cubic BaWF6 (Fm-3m)
functional: vdW-DF3-opt1
remark: doubtful: the average over energy may be far from the value at the Fermi level itself, and can even change the other way
density of electronic states g(E) within roughly 0.2 eV on either side of the Fermi level: 1.934 states/eV per atom

orthorhombic Ta3Pt4Cu (Pmmm), on the lattice of Ta3Ru4Cu
functional: PBEsol
calculated band-gap energy: 0.00 eV

trigonal CsRbLiAlH6 (P3m1)
functional: r²SCAN
calculated minimum vertical band gap: 3.244 eV

tetragonal Hf2Pt2TlSb (I-42d)
functional: HSE06
calculated minimum vertical band gap: 1.088 eV

rhombohedral Al5P2AsSb2 (R3m)
functional: r²SCAN+SOC
enthalpy of formation: -0.46 eV/atom

orthorhombic Zn3SnS2Se2 (Cmmm)
functional: HSE06
density of electronic states g(E) within roughly 0.2 eV on either side of the Fermi level: 0.119 states/eV per atom

trigonal BaSi2 (P-3m1)
functional: MACE-MPA-0 (machine-learned potential)
remark: without LO-TO splitting
ω_max(Γ): 346 cm-1
experiment: BaSi2 (orthorhombic, Pnma): highest zone-centre phonon 486 cm⁻¹ (film, Raman microscopy)

trigonal Hf2SnSe6 (P-3m1)
functional: r²SCAN+rVV10+SOC
enthalpy of formation: -1.17 eV/atom